DFT results

Formula  Space group  System  Theory  Result  experiment
LuNbSe4  P-6m2  substitutional Mo on the Nb site (Mo_Nb), biaxial ε∥ = -1% on (0001), doping level 1/4  PBE+D3(BJ)  unit cell dimension a 3.492 Å; c-axis lattice parameter 12.98 Å; ⟨dNN⟩ (dopant site, 6-fold coordination) 2.571 Å; change in average atomic volume -0.463 %  -
In2AlSb2As  P3m1  -  GGA-PBEsol  unit cell dimension a 4.416 Å; c-axis lattice parameter 10.78 Å; density ρ 5.242 g/cm³; ⟨dNN⟩ 2.633 Å; minimum nearest-neighbour distance 2.459 Å  -
Sc5AlN6  P2/m  substitutional Se on the N site (Se_N) (site 3 of 4), substitution level 1/12  r²SCAN  unit cell dimension a 5.511 Å; b lattice parameter 3.228 Å; c-axis lattice parameter 7.883 Å; ⟨dNN⟩ (dopant site, 6-fold coordination) 2.458 Å; change in average atomic volume 6.545 %  -
TiAl  P-6m2  substitutional Pb on the Al site (Pb_Al), substitution level 1/18  r²SCAN  unit cell dimension a 2.893 Å; c-axis lattice parameter 4.630 Å; ⟨dNN⟩ (dopant site, 12-fold coordination) 2.948 Å; change in average atomic volume 1.714 %  -
rutile HfO2  P42/mnm  -  GGA-PBE  unit cell dimension a 4.881 Å; c-axis lattice parameter 3.238 Å  -
cubic Hf3N4  -  substitutional C on the N site (C_N), substitution level 1/16  GGA-PBE  unit cell dimension a 6.721 Å; ⟨dNN⟩ (dopant site, 9-fold coordination) 2.416 Å; change in average atomic volume 0.431 %  -
CaCoNiAs2  I-4m2  -  GGA-PBEsol  unit cell dimension a 3.988 Å; c-axis lattice parameter 10.02 Å; density ρ 6.412 g/cm³; ⟨dNN⟩ 2.478 Å; minimum nearest-neighbour distance 2.319 Å  -
Re3Al  Cmcm  -  r²SCAN  unit cell dimension a 2.819 Å; b lattice parameter 10.99 Å; c-axis lattice parameter 7.574 Å  -
WSeTe  R3m  -  r2SCAN+D3(BJ)  unit cell dimension a 3.416 Å; c-axis lattice parameter 20.38 Å; density ρ 9.446 g/cm³; ⟨dNN⟩ 2.599 Å; average bond length from W to its 6 closest atoms 2.627 Å  -
ordered In0.5Al0.5Bi  P-4m2  substitutional Ga on the Al site (Ga_Al), substitution level 1/8  GGA-PBEsol  unit cell dimension a 4.608 Å; c-axis lattice parameter 6.573 Å; ⟨dNN⟩ (dopant site, 4-fold coordination) 2.760 Å; change in average atomic volume -0.006 %  -
NaLiNb2O6  R3  -  LDA  unit cell dimension a 5.231 Å; c-axis lattice parameter 14.48 Å  -
CoPtSi4  P4/mmm  substitutional Fe on the Co site (Fe_Co), substitution level 1/4  GGA-PBEsol  unit cell dimension a 3.818 Å; c-axis lattice parameter 5.794 Å; ⟨dNN⟩ (dopant site, 8-fold coordination) 2.300 Å; change in average atomic volume 0.072 %  -
Ba2CaWS6  I4/m  substitutional La on the Ba site (La_Ba), substitution level 1/6  GGA-PBEsol  unit cell dimension a 6.820 Å; c-axis lattice parameter 10.28 Å; ⟨dNN⟩ (dopant site, 8-fold coordination) 3.143 Å; change in average atomic volume -1.891 %  -
ordered Ta0.5Nb0.5C  P3m1  -  GGA-PBEsol  unit cell dimension a 3.027 Å; c-axis lattice parameter 5.718 Å  -
ilmenite-type LiNbO3  R-3  -  LDA  unit cell dimension a 5.148 Å; c-axis lattice parameter 13.86 Å; density ρ 4.630 g/cm³; ⟨dNN⟩ 1.924 Å; minimum nearest-neighbour distance 1.881 Å  a = 5.212, c = 14.356 Å (powder, Powder X-ray Rietveld refinement); LiNbO3 (R3c): density = 4.63 g/cm³ (single crystal)
CuZnSe2  R3m  -  GGA-PBE  unit cell dimension a 3.962 Å; c-axis lattice parameter 19.60 Å; density ρ 5.362 g/cm³; ⟨dNN⟩ 2.424 Å; minimum nearest-neighbour distance 2.405 Å  -